Simulation summary

Compound & Symmetry & Case & Theory & Remark & Result & experiment \\
\hline
Mg$_{3}$La$_{3}$RuPd$_{2}$ & P-62m & - & HSE06 & - & calculated band gap 0.0 eV & - \\
Ca2TiGeO6 & I4/m & - & LDA & - & volume 10 Å³ per atom & - \\
Mg$_{2}$Cd$_{2}$Zn$_{3}$S$_{7}$ & Cm & - & PBEsol & - & calculated band gap 1.9 eV & - \\
CoPd4Zn & P4/mmm & - & rVV10 & - & lowest optical phonon at the zone centre (negative if imaginary) 79.56 cm⁻¹ & - \\
Ta2O5 & C2/m & +3% shear strain between [001] and [010] & M11-L & - & calculated smallest direct gap 3.838 eV & unstrained Ta2O5 (Amm2): band gap = 4.0 eV (powder, diffuse reflectance) \\
CoNiAlSi2 & Pm & - & HSE06 & doubtful: it includes the strain energy of another functional's geometry & energy relative to the P2/c order 2.576 meV/atom & - \\
Sc$_{3}$HfCd$_{4}$ & P4/mmm & - & MACE-MPA-0 (machine-learned potential) & without LO-TO splitting & top optical phonon 172 cm⁻¹ & - \\
W$_{2}$CrSe$_{4}$Te$_{2}$ & P3m1 & biaxially strained by +1.5% in the (0001) plane & mTASK & - & calculated band gap 0.6 eV & - \\